Calculations on the neutral In vacancy (site 2 of 4) in ordered In$_{0.5}$Ga$_{0.375}$Al$_{0.125}$N in P3m1, #156 (48-atom host supercell) with r2SCAN meta-GGA yield a total magnetization of the cell of 3 Bohr magnetons and a largest single-site spin moment (m$_{max}$) of 0.619 Bohr magnetons.
With PBE+D3(BJ), we obtain for PdTa$_2$S$_3$Se$_3$ in Cm, #8 an E$_{form}$ of -0.81 eV atom⁻¹.
With vdW-DF-C09, we obtain for the (1 0 0) facet of ZrCuSn$_2$ in P4/nmm, #129 (slab thickness = 4.1 Å) (remark: doubtful: it includes the strain energy of another functional's geometry) an E$_{surf}$ of 1.31 J/m2.
With DFT (PBEsol), we obtain for Ca$_2$CuO$_2$Cl$_2$ in I4/mmm, #139 a density of electronic states g(E) within roughly 0.2 eV on either side of the Fermi level of 0.121 states/eV per atom.
With DFT-LDA, we obtain for ordered HgTe$_{0.75}$S$_{0.25}$ in P$\bar{4}$3m, #215 a theoretical VBM–CBM gap of 0.00 eV.
Calculations on ordered Mg$_{0.25}$Zn$_{0.75}$O in Pm, #6 with HSE06@PBE yield a theoretical VBM–CBM gap of 3.11 eV. Experimentally, Mg0.25Zn0.75O (alloy, P63mc) has a band gap of 3.83 eV (film, optical absorption).
Calculations on the (010) surface of SnGeTe2 in Cm (4.3 Å film) with HSE03 yield a theoretical VBM–CBM gap of 0.76 eV.
Calculations on ordered AlP$_{0.5}$Sb$_{0.5}$ in Cm, #8 with DFT (PBE) yield a Hill-averaged shear modulus G$_H$ of 36.38 GPa and a polycrystalline Young's modulus (Hill) of 91.58 GPa.
Calculations on a two-dimensional (2D) nanosheet of ordered In$_{0.25}$Ga$_{0.75}$Se in P2$_1$/m, #11 (3-layer slab) with PBEsol+D3(BJ) (remark: doubtful) yield an ionisation energy of 5.15 eV.
With DFT (PBE), we obtain for the neutral Ga vacancy (next to 4 Sb) in Ga$_3$AsSb$_2$ in P3m1, #156 (vs. pure elements, 24 atoms/cell) a formation energy of 1.98 eV.
Calculations on ordered Sn$_{0.5}$Ge$_{0.5}$ in Fmmm, #69 with DFT (PBE) yield an E$_{form}$ of 0.15 eV atom⁻¹.
Calculations on the (0 0 1) facet of trirutile MgTa$_2$O$_6$ (slab thickness = 13.8 Å) with DFT (PBE) yield an ionisation energy of 7.28 eV.